| crystal | space group | case | functional | remark | result | expt. |
|---|---|---|---|---|---|---|
| Al3CuY3Si2 | P31m | - | r2SCAN+SOC | - | electronic DOS in a window of about ±0.4 eV centered on the Fermi energy 0.390 states/eV per atom | - |
| In2Ga4As3Sb3 | P31m | (10-10) surface, 6.4 Å film | r²SCAN | - | theoretical band-gap energy 0.9 eV | - |
| GaW2Si3 | P4mm | neutral Ga vacancy defect (v_{Ga}), 24 atoms/cell | r²SCAN | - | electronic DOS in a window of about ±0.4 eV centered on the Fermi energy 0.443 states/eV per atom | - |
| Ag3ZnCd6Sr | Amm2 | - | PET-OMat-S (machine-learned potential) | - | transverse acoustic velocity v_T in polycrystalline form 1.112 km s⁻¹; θ_D^el 132.0 K | - |
| TiRuAl2 | F-43m | neutral Ti-on-Ru antisite, 32-atom cell | TASK | doubtful: the moment doesn't fit the electron count, so bands are partly filled on this k-mesh | total magnetization of the cell 3.704 Bohr magnetons; max. atomic spin moment m_s 1.119 Bohr magnetons | - |
| chalcopyrite SnCdAs2 | - | In substituting for Cd (In_{Cd}), substitution level 1/8 | vdW-DF3-opt2 | - | theoretical highest occupied to lowest unoccupied eigenvalue gap 0.000 eV | - |
| hexagonal Gd2O2S(11-20) | P-3m1 | 3.8 Å slab | PBEsol | - | EA 2.5 eV | - |
| SnSrS2 | Pmn21 | - | HSE06 | - | theoretical band-gap energy 0.9 eV | - |
| tetragonal YC2 | I4/mmm | - | r²SCAN | - | cell length a 3.676 angstrom; unit-cell edge length c 6.185 angstrom; crystallographic density D_x 4.488 g/cc; average nearest-neighbour interatomic distance 1.677 angstrom; minimum distance between any two atoms 1.293 angstrom | a = 3.664, c = 6.169 Å (diffraction), density = 4.528 g/cm³ (CaC2 type) |
| ScCs2Cl5 | P4/mmm | Hf substituting for Sc (Hf_{Sc}), substitution level 1/4 | HSE06 | - | theoretical widest band gap in the vicinity of the Fermi level 4.458 eV; theoretical highest occupied to lowest unoccupied eigenvalue gap 0.589 eV; total magnetization of the cell 1 Bohr magnetons; max. atomic spin moment m_s 0.549 Bohr magnetons | - |
| TiV2WN2 | Imm2 | (100) surface, 7.9 Å film | SCAN+rVV10 | doubtful: it includes the strain energy of another functional's geometry | E_surf 2.4 J m-2 | - |
| Mo6W5Ta | Immm | - | HSE06 | - | theoretical band-gap energy 0.0 eV | - |
| GaIn2Mg6(10-10) | P-62m | 13.9 Å slab | HSE06 | doubtful: it includes the strain energy of another functional's geometry | E_surf 0.7 J m-2 | - |
| CdMg5S6 | - | (010) slab, slab thickness ca. 11 Å, Miller indices {110} referred to the underlying cubic lattice | HSE12s | - | E_vac − E_VBM 5.6 eV | - |
| Mg3SiO | Imma | - | vdW-DF2 | - | V/N 16 Å^3/atom | - |
| HgCd3Se3S | Amm2 | - | r²SCAN | - | enthalpy of formation -0.6 eV per atom | - |